We ran GGA-PBEsol on monoclinic Au$_{7}$Co$_{3}$ in C2/m, #12 and found that its density ρ is 16.87 g cm⁻³, its average nearest-neighbor distance is 2.655 Å, its lattice parameter along the a axis is 14.40 Å, its cell parameter along the b axis is 3.785 Å, its length of lattice vector c is 5.734 Å and its β angle of the conventional unit cell is 101.5 deg. Experimentally, VFe (Pm-3m) has a saturation moment per atom of 0.41 μB (saturation magnetisation). We ran r²SCAN on VFe in Imma (remark: doubtful) and found that its net magnetization is 0.56 μB/atom. We ran GGA-PBEsol on Lu3PdNi2 in P4/mmm (on the lattice of Sc3PdNi2) and found that its bulk modulus B$_{0}$ is 174 GPa. We ran N12 on cubic AlCoMn$_{2}$ in F$\bar{4}$3m, #216 (+1.5% (110) biaxial strain, out-of-plane dimension fixed) (remark: doubtful) and found that its calculated bandgap energy is 0.00 eV. We ran LDA+U+SOC on Ba2FePbO6 in Fm-3m (at 12 GPa) (remark: not the ground state) and found that its net magnetization is 0.40 μB/atom. When orthorhombic InS in Pnnm, #58 (ε_[100] = +1.5%, uniaxial) is calculated with TASK (remark: doubtful), the m$_{h}$* (harmonic average over directions) is 0.832 m_e. We ran LDA on rhombohedral Zn$_{6}$NiIrBa$_{2}$ in R$\bar{3}$m, #166 (remark: doubtful: it includes the strain energy of another functional's geometry) and found that its formation energy is -0.15 eV atom⁻¹. When orthorhombic Cu$_{3}$Y$_{3}$CdMg$_{2}$ in Amm2, #38 (biaxial ε$_{∥}$ = -1.5%, (001) plane) is calculated with HSE, the density of states within about 0.2 eV of the Fermi energy is 0.632 states/eV per atom, the energy relative to the unstrained structure is 3.208 meV/atom and the average of the two in-plane principal stresses (tension taken as positive) is -1.537 GPa.